Calculated properties

1. AgTi (space group P4/mmm): r2SCAN meta-GGA mean atomic volume 16.8 A^3/atom; vs experiment: volume 17.17 Å³/atom (diffraction)
2. InScN₂ (space group R-3m), P = 15 GPa: r2SCAN meta-GGA mean atomic volume 11.3 A^3/atom
3. RbPBr₆ (space group C2/m), under biaxial strain of +3% in the (001) plane: HSE06 hybrid DFT (remark: without LO-TO splitting) ω_max(Γ) 370 cm^-1
4. WSe₂ (space group P6₃mc): HSE06+D3(BJ) calculated band gap Eg 1.56 eV; vs experiment: WSe2 (2H): band gap 1.2 eV (indirect, bulk)
5. GaPdPt₂ (space group P4/mmm): DFT (PBEsol) mean atomic volume 14.6 A^3/atom
6. NaScSe₂ (space group R3m): HSE06 hybrid DFT calculated minimum vertical band gap 2.941 eV
7. InSb (space group Cmcm), under biaxial strain of +1.2% in the (010) plane: SevenNet-0 (machine-learned potential) (remark: doubtful) E_strained − E_unstrained 1.700 meV atom⁻¹, mean biaxial stress (tension positive) 0.736 GPa
8. Zr₃Te₂Se (space group R32): HISS lowest optical-branch frequency at the BZ center (negative for an imaginary mode) 120.1 cm^-1
9. CuIrBa₂ (space group R3m): PET-OMAD-S (machine-learned potential) C11 58.83 GPa, C12 29.34 GPa, C13 -0.04 GPa, C33 0.00 GPa, C44 -0.02 GPa
10. cotunnite-type MgH₂: DFT-LDA formation energy from the elements -0.25 eV per atom; vs experiment: MgH2 (P42/mnm): formation enthalpy -75.3 kJ/mol, or -0.26 eV/atom (298.15 K)
11. GaAlIn₂N₃Sb (space group Cm): HSE06 hybrid DFT formation energy from the elements -0.05 eV per atom
12. MgAu2SnTe4 (space group I-4): DFT (PBEsol) incompressibility 48 GPa
13. C₅H₃ClN₂O₂ (space group P1), P = 4 GPa: r²SCAN+D3(BJ) unit-cell edge length a 3.406 Å, cell length b 5.564 Å, cell parameter along the c axis 6.739 Å, theoretical density 2.123 g/cm3, avg. NN distance rNN 1.223 Å, shortest H–X distance (X in the first shell) 1.077 Å; vs experiment: C5H3ClN2O2 (P1): a = 3.76, b = 5.864, c = 7.019 Å (single crystal, 100 K, single-crystal X-ray diffraction, on the paper's own axes)
14. 4H-Ge (space group P63/mmc), -0.8% uniaxial strain along [11-20]: r²SCAN0 calculated minimum vertical band gap 1.390 eV
15. Al₂B₄AsP₃Sb₂ (space group Cm): PET-OMat-S (machine-learned potential) mean atomic volume 17.4 A^3/atom
16. GaZnAu₄Sc₂ (space group P4/mmm): MS0 calculated band gap Eg 0.00 eV